NdNi2Si2 (I4/mmm): theory against experiment

Lattice constant a. Calculations give 3.965 Å with PBEsol. In the lab it is 4.028 Å (diffraction) and 4.022 Å (diffraction).

Volume. Calculations give 15.47 Å³/atom with r2SCAN+rVV10, 15.61 Å³/atom with r²SCAN, 15.1 Å³/atom with PBEsol, 15.85 Å³/atom with PBE and 15.76 Å³/atom with PET-OMat-S (machine-learned potential). Measurements give 15.53 Å³/atom (diffraction) and 15.47 Å³/atom (diffraction).

Lattice constant c. Calculations give 9.606 Å with PBEsol. Measurements give 9.598 Å (diffraction) and 9.603 Å (diffraction).